First-principles data

1. rhombohedral gallium mononitride in R-3, no. 148: HSE06 hybrid DFT computed lowest direct bandgap 3.08 eV, bandgap calculated with spin–orbit coupling (SOC) 3.06 eV, density 5.37 g cm⁻³, ΔE vs. competing phases 205 meV per atom; vs measured: GaN (P63mc): band gap = 3.39 eV (bulk); GaN (wurtzite, P63mc): band gap = 3.5 eV (300 K), density = 6.1 g/cm³ (300 K)
2. monoclinic Si3SeS5 in C2/m, no. 12: HSE06 hybrid DFT computed lowest direct bandgap 3.22 eV, bandgap calculated with spin–orbit coupling (SOC) 3.19 eV
3. trigonal YAl3S6 in P-31c, no. 163: HSE06 hybrid DFT computed lowest direct bandgap 4.27 eV
4. hexagonal Y3CuSiSe7 in P6_3, no. 173: HSE06 hybrid DFT computed lowest direct bandgap 2.67 eV
5. monoclinic CoHPO3·H2O in Pc, no. 7: r²SCAN+U+rVV10 computed lowest direct bandgap 3.76 eV
6. Li3Pr2(BO3)3 in P21/c: HSE06 hybrid DFT (remark: 4f levels left out) computed lowest direct bandgap 6.43 eV
7. orthorhombic Ra2Ba2O(O2)3 in Pmma, no. 51: HSE06 hybrid DFT computed lowest direct bandgap 4.01 eV
8. monoclinic Y2O2(O2) in C2/m, no. 12: HSE06 hybrid DFT computed lowest direct bandgap 5.09 eV
9. triclinic Zn8(SeO5)(SeO4)7 in P1, no. 1: HSE06 hybrid DFT computed lowest direct bandgap 3.98 eV, bandgap calculated with spin–orbit coupling (SOC) 3.98 eV, density 3.24 g cm⁻³, ΔE vs. competing phases 43 meV per atom
10. orthorhombic InAl4N5 in Cmc2_1, no. 36: HSE06 hybrid DFT computed lowest direct bandgap 4.12 eV; vs measured: Al0.8In0.2N (alloy, P63mc): band gap = 4.24 eV (film, along c, 300 K, spectroscopic ellipsometry)
11. cubic trisilver phosphate: r2SCAN meta-GGA computed lowest direct bandgap 0.66 eV
12. monoclinic Rb2CuZn2Ga2AlS8 in Cc, no. 9: HSE06 hybrid DFT computed lowest direct bandgap 3.06 eV